Calculated properties

[PBE+D3(BJ)] high tridymite (silica), -3% (11-20) biaxial strain: average volume per atom = 16.7 A^3/atom; vs observed: unstrained SiO2 (P63/mmc): volume 15.23 Å³/atom (diffraction)
[PET-OMat-S (machine-learned potential)] SnWO5 (#6), -1% (001) biaxial strain: average volume per atom = 14.0 A^3/atom
[vdW-DF2] Hf5N5O2 (#12), -1.5% uniaxial deformation along [010]: average volume per atom = 12.3 A^3/atom
[PET-OMAD-S (machine-learned potential)] VNbCN (P4/mmm), +2.4% biaxial strain in the (001) plane: average volume per atom = 10.1 A^3/atom
[PET-OMat-S (machine-learned potential)] cubic Ba2BiTaO6 (Fm-3m), +1% biaxial strain in the (110) plane: average volume per atom = 16.6 A^3/atom
[PBE+D3(BJ)] Zr2SSe3 (#156): average volume per atom = 23.7 A^3/atom
[PBE] iridium monosilicide (#221), at 1.5 GPa: average volume per atom = 13.5 A^3/atom; vs observed: IrSi (Pnma) at ambient pressure: volume 13.99 Å³/atom (diffraction)
[PBE] MgPdTe4 (#14), -0.5% (010) biaxial strain: average volume per atom = 28.4 A^3/atom
[r2SCAN] Au4N3Br2Cl (#5), -3% uniaxial deformation along [100]: average volume per atom = 19.6 A^3/atom
[r2SCAN] NaAuBr2 (R-3m): average volume per atom = 25.2 A^3/atom
[PET-OMAD-S+D3(BJ) (machine-learned potential)] β-quartz germania: average volume per atom = 16.2 A^3/atom; vs observed: GeO2 (P42/mnm): volume 9.23 Å³/atom (diffraction)
[CHGNet 0.3.0 (machine-learned potential)] L10 FeNi: average volume per atom = 11.2 A^3/atom; vs observed: volume 11.49 Å³/atom (diffraction)
[r2SCAN] Ti3Hg (#221): average volume per atom = 17.5 A^3/atom; vs observed: volume 18.07 Å³/atom (diffraction)
[PBE+D3(BJ)] AsGaSe2Te (#160): average volume per atom = 23.5 A^3/atom
[PBEsol] rutile iron(II) fluoride (#136): average volume per atom = 12.0 A^3/atom; vs observed: volume 12.16 Å³/atom (diffraction)
[PBEsol] Pd2AgBi (#225): average volume per atom = 17.6 A^3/atom
[LDA] TlAl2CSb (P4mm): average volume per atom = 21.1 A^3/atom
[PBEsol] In3AlN4 (Pmm2): average volume per atom = 14.1 A^3/atom
[MACE-MPA-0 (machine-learned potential)] LiNbSO (#25), -2.4% uniaxial deformation along [100]: average volume per atom = 15.8 A^3/atom
[MACE-MPA-0 (machine-learned potential)] Al2AsSb (#31), -3% uniaxial deformation along [010]: average volume per atom = 26.0 A^3/atom
[PBEsol] PdAu2Sn (#156), at 8 GPa: average volume per atom = 17.1 A^3/atom
[r2SCAN] Cd2ZnS3 (I-4m2): average volume per atom = 23.3 A^3/atom
[PBEsol] A15 Nb3Si: average volume per atom = 16.2 A^3/atom; vs observed: Nb3Si (Pm-3m): volume 18.79 Å³/atom (diffraction)
[AM05] vacancy-ordered double perovskite cesium tin(IV) chloride, -1.5% (001) biaxial strain: average volume per atom = 33.3 A^3/atom; vs observed: unstrained Cs2SnCl6 (Fm-3m): volume 30.97 Å³/atom (diffraction)
[rev-vdW-DF2] Ge2SbGaTe5 (P3m1), +3% biaxial strain in the (0001) plane: average volume per atom = 29.0 A^3/atom
[PBE] Y6Mn14Fe9 (#225): average volume per atom = 14.6 A^3/atom
[PBEsol] PbGeCSi (#160), at 16 GPa: average volume per atom = 15.6 A^3/atom
[MACE-MPA-0 (machine-learned potential)] CaMgPt6O8 (Pm-3), +2% biaxial strain in the (110) plane: average volume per atom = 12.5 A^3/atom
[LDA] tungsten mononitride (#194): average volume per atom = 9.7 A^3/atom; vs observed: WN (P-6m2): volume 10.23 Å³/atom (diffraction)
[PBEsol] aluminum oxide (#58), at 8 GPa: average volume per atom = 11.0 A^3/atom; vs observed: Al2O3 (R-3c) at ambient pressure: volume 8.53 Å³/atom (diffraction)
[PET-OMAD-S (machine-learned potential)] Bi2ScAlO6 (#123), at 6 GPa: average volume per atom = 11.4 A^3/atom
[PBEsol] ScMn2Sb2 (#164), +2.4% (0001) biaxial strain: average volume per atom = 21.6 A^3/atom